Simulation summary

HSE06 predicts that HfTi2VO8 in Pm (remark: doubtful) has a calculated widest gap near the Fermi level of 2.741 eV. PBE gives carbon substituting for nitrogen (next to 3 In and 3 Sc) in Sc2InN3 in P-3m1 (1/12 substitution) a calculated widest gap near the Fermi level of 0.827 eV and a calculated gap between filled and empty levels of 0.000 eV. HSE06@PBE predicts that a neutral phosphorus-on-nitrogen antisite in B4PN3 in P-43m (64-atom supercell) has a calculated widest gap near the Fermi level of 2.527 eV and a calculated gap between filled and empty levels of 2.527 eV. HSEsol predicts that calcium substituting for yttrium in a sheet of YInSSe2 (25% Ca substitution) has a calculated widest gap near the Fermi level of 2.140 eV and a calculated gap between filled and empty levels of 0.000 eV. HSE03 gives niobium substituting for titanium in TiO2-II in Pbcn (25% Nb substitution) a calculated widest gap near the Fermi level of 2.996 eV, a calculated gap between filled and empty levels of 0.000 eV, a net spin moment of the cell of 1 μB and a largest spin moment on one atom of 0.699 μB. Measurements on TiO2 (Pbcn) find a band gap of 3.18 eV (powder, nanostructure, valence-loss EELS and UV-VIS diffuse reflectance). HSE06 gives diamond cubic Si in Fd-3m a calculated widest gap near the Fermi level of 1.225 eV and a calculated gap between filled and empty levels of 1.225 eV. As measured, it has a band gap of 1.1 eV (bulk). PBEsol predicts that cesium substituting for rubidium (site 3 of 3) in Rb2Zr3OF12 in R-3m (1/4 substitution) has a calculated widest gap near the Fermi level of 5.658 eV and a calculated gap between filled and empty levels of 5.658 eV. PBEsol gives a neutral zinc monovacancy (site 1 of 3) in Mg2CdZn3Te6 in P3m1 (36-atom supercell) (remark: doubtful) a calculated widest gap near the Fermi level of 0.912 eV. PBE0@PBE predicts that a neutral Zn interstitial in 6H-ZnS in P63mc (36-atom cell) (remark: doubtful) has a calculated widest gap near the Fermi level of 1.996 eV. When undoped ZnS (6H, P63mc) is measured, the band gap is 3.84 eV. RPBE predicts that a neutral Ge vacancy in GeSiN2O in Cm (30-atom cell) has a calculated widest gap near the Fermi level of 2.726 eV and a calculated gap between filled and empty levels of 0.240 eV. HSE06 gives tellurium substituting for arsenic in ordered AlSb0.5As0.5 in P-4m2 (1/8 substitution) a calculated widest gap near the Fermi level of 1.340 eV and a calculated gap between filled and empty levels of 0.000 eV. PBE0@PBE gives a neutral selenium monovacancy (site 3 of 4) in WSSe in Pm (24-atom supercell) a calculated widest gap near the Fermi level of 1.756 eV and a calculated gap between filled and empty levels of 1.756 eV. Experiment gives WSSe (P3m1) an optical gap of 1.84 eV (film, 1 layer, photoluminescence band centre).